Simulation summary

MACE-MPA-0 (machine-learned potential) run on rhombohedral Al₃CoNb₂ (R3̄m) finished: Voigt–Reuss–Hill shear modulus = 92.80 GPa, VRH Young's modulus = 232.4 GPa, C11 = 279.6 GPa, C12 = 87.58 GPa, C13 = 99.61 GPa, C33 = 275.6 GPa
DFT-PBEsol run on rhombohedral Ga₃Ni₄Mg (R3̄m) finished: density of states N(E) averaged over approximately EF ± 0.2 eV = 0.437 states/eV per atom
DFT-HSE06 run on monoclinic WPbBa₂O₆ (C2/m) finished: volume = 16.1 Å^3/atom
TASK run on Ni3Co3Ga2 (Pmmm), +3.6% biaxial strain in the (001) plane finished: magnetic moment per atom = 0.75 μB per atom
DFT-PBEsol run on hexagonal GaMn₆Ge (P6̄m2) finished: formation energy = -0.05 eV per atom
vdW-DF-cx run on Ru5Au (P4/mmm) finished: volume = 14.2 Å^3/atom
DFT-PBEsol run on rhombohedral Sn₂Hf₃O₁₀ (R3̄m) finished: average electron effective mass = 0.47 mₑ
DFT-r2SCAN run on trigonal FeRuSrO₆ (P312) finished: lattice constant a = 5.011 Å, unit cell dimension c = 5.424 Å, mass per unit volume = 4.794 g/cm³, average nearest-neighbor distance ⟨dNN⟩ = 1.934 Å
DFT-PBEsol run on tetragonal In₂PdLaSi (I4mm) finished: density of states N(E) averaged over approximately EF ± 0.2 eV = 0.294 states/eV per atom
ωB97X run on Li2MgI4 (Cmmm) finished: calculated Eg (direct) = 8.938 eV
HSE06+BSE run on fluorite zirconium(IV) oxide finished: n_BSE(589 nm) = 2.365; vs experimental value: refractive index 2.18 (cubic, at 589 nm, cubic zirconia)
DFT-r2SCAN run on orthorhombic PdPt₂Fe (Pmmm) finished: formation energy = -0.24 eV per atom
PET-OMat-S (machine-learned potential) run on tetragonal IrNiBaSi₂ (I4̄m2) (remark: without LO-TO splitting) finished: highest optical phonon frequency at Γ = 377 cm^-1
DFT-HSE06 run on Pb2LaBiO6 (C2/m), on the lattice of Ba2LaBiO6 finished: calculated band gap = 2.36 eV
DFT-PBEsol run on orthorhombic Cu₃BaO₄ (Cmmm), under uniaxial strain of -2.25% in the [100] direction (remark: doubtful) finished: highest spin magnetic moment among all atomic sites = 0.172 μ_B, elastic strain energy = 4.779 meV/atom
DFT-HSE06 run on gamma-CsPbI3 (Pnma), +1.5% biaxial strain in the (001) plane finished: lattice constant a = 10.98 Å, lattice parameter b = 4.933 Å, unit cell dimension c = 17.86 Å, mass per unit volume = 4.950 g/cm³, average nearest-neighbor distance ⟨dNN⟩ = 3.350 Å, min. Cs–1NN distance = 3.997 Å; vs experimental value: CsPbI3 (Pnma): a = 8.864, b = 12.484, c = 8.578 Å (295 K, diffraction, on the paper's own axes)
DFT-r2SCAN run on tetragonal CrMo₂NbN₂ (P4mm), biaxial ε∥ = +2%, (001) plane (remark: doubtful) finished: magnetic moment per atom = 0.39 μB per atom
mTASK run on BaCaAg2Te2F2 (P4mm) finished: average electron effective mass = 0.39 mₑ
MACE-MPA-0 (machine-learned potential) run on rhombohedral NiCo₃ (R3̄m), biaxial ε∥ = +1.5%, (0001) plane finished: volume = 11.2 Å^3/atom
r2SCAN+rVV10 run on orthorhombic C₂H₆Br₅SeTa (Cmc2₁) finished: reciprocal of the direction-averaged inverse hole effective mass = 2.280 mₑ
MACE-MPA-0 (machine-learned potential) run on orthorhombic Ir₂CoMoZr₂Si₃ (Amm2) finished: formation energy = -0.83 eV per atom
DFT-PBEsol run on monoclinic YNa₂AsO₄ (P2/m) finished: reciprocal of the direction-averaged inverse hole effective mass = 0.994 mₑ, Voigt–Reuss–Hill shear modulus = 56.31 GPa, VRH Young's modulus = 140.8 GPa, Poisson's ratio (Hill) = 0.251, speed of sound (longitudinal, polycrystalline) = 6.191 km s⁻¹
DFT-HSE06 run on monoclinic CuSnBaSe₃ (P2₁/m) (remark: doubtful: it includes the strain energy of another functional's geometry) finished: formation energy = -0.96 eV per atom
DFT-PBEsol run on trigonal Fr₃HI₂ (P3̄m1) (remark: without LO-TO splitting) finished: highest optical phonon frequency at Γ = 485 cm^-1